PBEsol run on trigonal Al2ScN3 [No. 156], at the lattice parameters of GaAl2N3 finished: lowest optical phonon frequency at Γ (imaginary shown as negative) = 102.0 1/cm
r²SCAN run on monoclinic Ti2SrBaO6 [No. 8] finished: calculated minimum direct band gap = 2.773 eV [lab value: Ti2SrBaO6 (alloy, Pm-3m): smallest direct gap = 3.96 eV (film, optical transmittance)]
HSE06@PBE run on CsCl-type CsBr [Pm-3m], at 1.5 GPa finished: calculated E_gap = 5.8 eV [lab value: CsBr (Pm-3m) at ambient pressure: band gap = 7.3 eV]
r²SCAN run on monoclinic InAgSb2 [No. 12] finished: average volume per atom = 25 Å³ per atom
SevenNet-l3i5 (machine-learned potential) run on monoclinic Nb2Zr4CN5 [No. 6] finished: bulk elastic modulus = 246 GPa
PBE run on cubic PbCsF3 finished: lowest optical phonon frequency at Γ (imaginary shown as negative) = -48.89 1/cm
GFN1-xTB (tight binding) run on RuCo2NiSi8 [Cm] finished: average volume per atom = 15 Å³ per atom
PET-OMAD-S (machine-learned potential) run on ZrNbSi2 [Pmc21] finished: Voigt–Reuss–Hill shear modulus = 96.87 GPa, Young's modulus (Voigt–Reuss–Hill average) = 240.4 GPa